At the EAM (force field) level, AuAg8 in I4/mmm shows a volume of 17.0 Å³ per atom.

According to PET-OMat-S (machine-learned potential), La5Cu4Al in P4/mmm has a volume of 25.0 Å³ per atom.

At the GFN1-xTB (tight binding) level, Bi2Se3 in P31c (-1% biaxial strain in the (10-10) plane) shows a volume of 24.8 Å³ per atom. When unstrained Bi2Se3 (R-3m) is measured, the volume is 28.38 Å³/atom (diffraction).

At the GGA-PBEsol level, InS (indium monosulfide) in No. 58 (+3% [100] uniaxial strain) (remark: doubtful: it relaxed to a cell whose proportions differ from the given one's by over 8%) shows a volume of 23.3 Å³ per atom. Experimentally, unstrained InS (Pnnm) has a volume of 23.29 Å³/atom (diffraction).